Simulation summary

Task: estimate the DFT-PBEsol result for Ru2PdNiSiGe3 in P1 (P1 order with 17% unlike pairs).
Answer: electronic density of states near the Fermi level (within about 0.4 eV) 0.363 states/eV per atom

Task: estimate the Stillinger-Weber (force field) result for CdHg₂S₂Se in R3m.
Answer: B0 62 GPa

Q: What does DFT (r2SCAN) give for Ba₂IrPtO₆ in Fm3̄m?
A: The formation enthalpy is -1.62 eV/atom.

Task: estimate the DFT-PBEsol result for Ca2Mg2SiGe in Cm.
Answer: cell volume per atom 22.5 A^3/atom

As measured, C10H8N6 (P21) has a volume of 9.85 Å³/atom (296 K, diffraction).
Q: What does PET-OMat-S+D3(BJ) (machine-learned potential) give for C₁₀H₈N₆ in P2₁ (remark: doubtful: it relaxed to a cell whose proportions differ from the given one's by over 8%)?
A: The cell volume per atom is 10.6 A^3/atom.

Task: estimate the hybrid DFT (HSE06) result for Pb₅ZnS₃Te₃ in P3m1.
Answer: computed bandgap energy 0.99 eV

Measurements on unstrained VPd3 (I4/mmm) find a volume of 14.34 Å³/atom (diffraction).
Task: estimate the SevenNet-0 (machine-learned potential) result for VPd₃ in P6₃/mmc (biaxial ε∥ = +0.75%, (0001) plane).
Answer: cell volume per atom 14.9 A^3/atom

Q: What does HSE12s give for rock salt HgO (under an applied pressure of 16 GPa)?
A: The electronic density of states near the Fermi level (within about 0.2 eV) is 0.197 states/eV per atom and the ⟨vF⟩ is 3.710 10⁵ m/s.

Task: estimate the r2SCAN+D3(BJ)-ATM result for Cu2AlInO4 in R-3m.
Answer: computed direct gap Eg,dir 1.534 eV

Task: estimate the DFT-PBEsol result for VTi₂C₂ in P6₃/mmc.
Answer: ρ_calc 4.960 g cm⁻³, mean nearest-neighbour distance 2.049 Å, lattice parameter a 3.000 Å, c-axis lattice parameter 14.66 Å and ⟨d⟩ from the V site to its 6 NNs 2.104 Å

Q: What does hybrid DFT (HSE06) give for calcite-type MnCO₃?
A: The computed bandgap energy is 5.32 eV.

Q: What does N12 give for Cu₂CdPbTe₄ in I4̄2m?
A: The cell volume per atom is 30.7 A^3/atom.